Calculated properties

Li3Te4TaO12 (#1)
functional: DFT (PBE)
atomic volume: 14.7 A^3/atom

MgGeZn2O4 (#8)
functional: DFT (PBEsol)
me*: 0.81 m0

ilmenite-type lithium metaarsenate
functional: DFT (r2SCAN)
atomic volume: 9.6 A^3/atom
experiment: volume 9.48 Å³/atom (diffraction)

Cd6SeTe5 (#8)
functional: PET-MAD-S 1.6 (machine-learned potential)
atomic volume: 34.1 A^3/atom

hcp gold (#194)
functional: DFT (PBEsol)
C13: 138.5 GPa
C33: 234.5 GPa
C44: 24.86 GPa
Hill-averaged Poisson ratio: 0.418
aggregate compressional wave velocity VP: 3.337 km s⁻¹
transverse sound velocity vt of the polycrystalline aggregate: 1.250 km s⁻¹
experiment: Au (Fm-3m): longitudinal speed of sound 3200 m/s (298 K, approximate typical value); Au (fcc, Fm-3m): Poisson's ratio 0.42; Au (phase not stated): transverse speed of sound 1200 m/s (from measured elastic properties)

rhombohedral perovskite potassium niobate
functional: DFT (PBEsol)
atomic volume: 12.8 A^3/atom
experiment: KNbO3 (P4mm): volume 12.98 Å³/atom (diffraction)

Li2NbBiO6 (#148), biaxial ε∥ = +2.25%, (0001) plane
functional: DFT (PBE)
calculated E_gap: 1.17 eV

ordered Mg0.2Zn0.8O (#156)
functional: DFT (PBEsol)
me*: 0.19 m0

rhombohedral lanthanum aluminate (#167), biaxial ε∥ = +1%, (11-20) plane
functional: DFT (LDA)
lowest zone-center optical phonon frequency (negative if imaginary): -38.70 cm-1
direction-averaged optical dielectric constant: 4.736
n_avg (long-wavelength limit, mean over directions): 2.176
experiment: unstrained LaAlO3 (R-3c): refractive index 2 (single crystal, at 611 nm); unstrained LaAlO3 (perovskite, R-3c): electronic permittivity 4.51 (single crystal, FTIR reflectivity with factorized TO-LO fit)

ordered Sr0.5Ca0.5O (#166), uniaxial strain ε = +2.4% along [0001]
functional: DFT (LDA)
remark: doubtful: the differences between the cells may be largely numerical noise or rounding
me*: 0.53 m0

In4GaBP6 (Cm)
functional: PET-OMAD-S (machine-learned potential)
enthalpy of formation: -0.11 eV per atom

LaTaP2F2 (#166)
functional: DFT (r2SCAN)
remark: doubtful
DOS within ~0.2 eV of EF: 0.033 states/eV per atom

ordered AlSe0.5S0.5 (#187)
functional: GW (G0W0 from PBE)
calculated E_gap: 2.13 eV

MgAu3 (#194)
functional: r²SCAN+SOC
atomic volume: 17.1 A^3/atom
experiment: MgAu3 (Cmcm): volume 16.92 Å³/atom (diffraction)

cubic calcium hafnate
functional: DFT (r2SCAN)
calculated minimum direct band gap: 4.648 eV

tantalum nitride (#186)
functional: WC
remark: doubtful: it includes the strain energy of another functional's geometry
energy relative to the P-62m phase: 451.7 meV/atom

Pb2TiVS6 (#25), biaxial ε∥ = +1.6%, (001) plane
functional: DFT (LDA)
maximum first-shell bond length around vanadium: 2.057 angstrom
perpendicular strain ε⊥ along the (001) normal: -3.867 %

strontium hafnate (#63), uniaxial strain ε = -0.5% along [100]
functional: DFT (PBE)
me*: 0.58 m0

SnO2 (P6222)
functional: HSE06@PBE
calculated E_gap: 3.68 eV
experiment: SnO2 (rutile, P42/mnm): band gap 3.7 eV (0 K)

VTaSi2 (#25)
functional: DFT (PBEsol)
enthalpy of formation: -0.38 eV per atom

ordered Cs0.5Li0.5Te (#194)
functional: DFT (PBE)
enthalpy of formation: -0.68 eV per atom

alpha-gallium oxide (#167), biaxial ε∥ = -1%, (11-20) plane
functional: PET-OMat-S (machine-learned potential)
strain energy: 2.151 meV/atom
average in-plane normal stress (+ tensile, − compressive): -3.482 GPa

In5S5Cl (P21/m), +2.25% biaxial strain in the (001) plane
functional: DFT (PBE)
maximum first-shell bond length around sulfur: 2.756 angstrom
perpendicular strain ε⊥ along the (001) normal: -2.603 %

ZnMnTe2 (Pmmm)
functional: PET-OMat-S (machine-learned potential)
Debye temperature derived from elastic moduli: 222.4 K

W4Mo3 (#12), uniaxial strain ε = +0.75% along [001]
functional: DFT (PBEsol)
DOS within ~0.2 eV of EF: 0.535 states/eV per atom
strain energy: 0.791 meV/atom
stress along the uniaxial loading direction (positive for tension): 2.449 GPa

Co2Cu3Al3 (#187)
functional: DFT (PBEsol)
DOS within ~0.2 eV of EF: 0.666 states/eV per atom
maximum atom-resolved spin moment: 0.000 μB

ordered Ge0.125Si0.875C (#156)
functional: DFT (LDA)
lattice constant a: 3.085 angstrom
cell length c: 20.18 angstrom
ρ: 3.647 g/cm3
mean nearest-neighbor separation: 1.883 angstrom

Ba2CuTe3 (#174)
functional: SevenNet-l3i5 (machine-learned potential)
lowest zone-center optical phonon frequency (negative if imaginary): 24.77 cm-1

ordered Ba0.5Sr0.5ZrO3 (#25), [001] axis strained by +3%, remaining dimensions unchanged
functional: DFT (LDA)
calculated E_gap: 3.29 eV

GeBiSbSe4 (#119)
functional: DFT (PBE)
enthalpy of formation: -0.19 eV per atom

CrSi2 (P6422)
functional: DFT (PBEsol)
compression modulus: 211 GPa
experiment: bulk modulus 172 GPa (single crystal)

wurtzite indium antimonide
functional: BLYP
remark: doubtful
C44: 14.47 GPa
Hill-averaged Poisson ratio: 0.256
empirical-model Hv: 2.543 GPa
aggregate compressional wave velocity VP: 3.211 km s⁻¹
transverse sound velocity vt of the polycrystalline aggregate: 1.840 km s⁻¹
Debye temperature derived from elastic moduli: 178.7 K
experiment: InSb (F-43m): Poisson's ratio 0.298 (isotropic average of measured elastic constants), Knoop hardness 2.2 GPa, longitudinal speed of sound 3.7 km/s, transverse speed of sound 1.91 km/s (293 K); InSb (zincblende, F-43m): Debye temperature 205 K (from elastic constants, referred to 0 K)